Formula	Space group	System	Theory	Remark	Result	measured
NaPb	#123	-	PW91	-	N(E) within ~0.2 eV of E_F 0.461 states/eV per atom; Fermi velocity averaged over the Fermi surface 10.43 10⁵ m/s	-
PdPt2Ni3Si6	#99	-	PBEsol	-	mass per unit volume 9.022 g/cm^3; mean nearest-neighbour distance 2.347 Å; a-axis lattice constant 3.274 Å; unit-cell parameter c 14.44 Å; mean bond length between the Pd site and its 6 nearest neighbours 2.506 Å	-
CoAl2	#164	-	EAM (force field)	doubtful: it relaxed to a cell whose proportions differ from the given one's by over 8%	G_H 43.66 GPa; Young's modulus (Voigt–Reuss–Hill average) 113.3 GPa; C11 156.2 GPa; C12 65.03 GPa; C13 57.62 GPa; C33 168.6 GPa	-
WO3	#61	-	PET-OMat-S (machine-learned potential)	doubtful	atomic volume 14.3 Å3/atom	WO3 (P21/c): volume = 13.22 Å³/atom (diffraction)
PbGa2O4	#9	-0.75% (001) biaxial strain	PBE	-	strain-induced change in total energy 0.855 meV/atom; avg. in-plane stress (+ = tension) -0.942 GPa	-
ZrRuN2	#164	-	PBEsol	-	mass per unit volume 8.496 g/cm^3; mean nearest-neighbour distance 2.184 Å; a-axis lattice constant 3.005 Å; unit-cell parameter c 5.505 Å; mean bond length between the Ru site and its 6 nearest neighbours 2.153 Å	-
NbMoCo4	#216	-	PBEsol	-	a-axis lattice constant 6.581 Å; mass per unit volume 9.894 g/cm^3; mean nearest-neighbour distance 2.458 Å	-
NbZrGe2O8	#119	-	MACE-MPA-0 (machine-learned potential)	-	C44 67.71 GPa; ν_H 0.322; longitudinal sound velocity v_l (polycrystalline) 7.336 km s⁻¹; transverse elastic wave velocity in the polycrystal 3.761 km s⁻¹; elastic Debye temperature θ_D 550.0 K	-
MgHfO3	#140	-	mBJ	doubtful	orientationally averaged effective hole mass (harmonic average) 1.188 m0	-
ordered Cd0.5Zn0.5Br2	-	free-standing 2D crystal	PBE	doubtful	orientationally averaged effective hole mass (harmonic average) 0.972 m0	-
Sc3Ga2Al3N8	#8	-	MACE-MPA-0 (machine-learned potential)	without LO-TO splitting	highest optical phonon frequency at Γ 667 1/cm	-
Hf2ZrTi2S10	-	free-standing 2D crystal, -1% in-plane uniaxial strain perpendicular to the shortest lattice vector	PBEsol	-	ionization potential 6.01 eV	-
NaScSe2O6	#62	under +4.5% shear between [010] and [100]	PBEsol	doubtful: the cell isn't fully relaxed	orientationally averaged effective hole mass (harmonic average) 1.847 m0; strain-induced change in total energy -0.664 meV/atom; shear stress component 0.550 GPa	-
ordered Sn0.5Si0.5O2	#65	under +2.25% shear between [100] and [010]	PBEsol	-	strain-induced change in total energy 0.975 meV/atom; shear stress component 1.392 GPa	-
MgSn2ZnO4	#129	under an applied pressure of 1 GPa	PBE+D3(BJ)	-	atomic volume 14.3 Å3/atom	-
PbZrO3	#63	ε_[100] = +2.4%, uniaxial	PBEsol	-	atomic volume 14.1 Å3/atom	unstrained PbZrO3 (Pbam): volume = 14.27 Å³/atom (100 K, diffraction)